Calculated properties

the Pd-Al-Cd compound Pd12Al3Cd (Im-3m) was studied in r2SCAN, where its formation energy equals -0.52 eV per atom.

the Sr-Ga-Bi compound Sr4GaBi (C2/c) was studied in PBEsol, where its formation energy equals -0.51 eV per atom.

the rubidium lithium chloride RbLiCl2 (P4/nmm) was studied in HSE06, where its lattice constant a equals 4.784 Å, its lattice constant c equals 9.267 Å, its density equals 2.557 g/cm³, its mean distance to the nearest neighbour equals 2.625 Å and its shortest distance between two atoms equals 2.338 Å.

Within HSE06, tantalum on the vanadium site (9-fold site) in V-Al compound V3Al (P4/mmm) (8.33% Ta-doped) is found to have a density of states within about 0.4 eV of the Fermi level of 0.519 states/eV per atom.

A neutral Zn interstitial in Zr4ZnGa (I422) (24-atom cell, from the pure elements) was studied in PBEsol, where its formation energy equals 2.00 eV.

Within HSE06, neutral fluorine at an interstitial site in scandium iridium oxide Sc2IrO6 (P42/mnm) (36-site supercell, all Δμ = 0 relative to the elemental phases) (remark: doubtful: it includes the strain energy of another functional's geometry) is found to have a formation energy of -0.04 eV.

Within HISS, CsIO3 (Pmn21) is found to have a calculated widest gap near the Fermi level of 5.052 eV and a calculated gap between filled and empty levels of 5.052 eV. Experiment gives CsIO3 (R3m) a band gap of 4.2 eV (powder).

Within LDA, iron on the ruthenium site in Ru-Ir-Cu-Al compound RuIr2Cu2Al4 (C2) (substitution level 1/4) (remark: doubtful: it includes the strain energy of another functional's geometry) is found to have a substitution energy of -0.67 eV.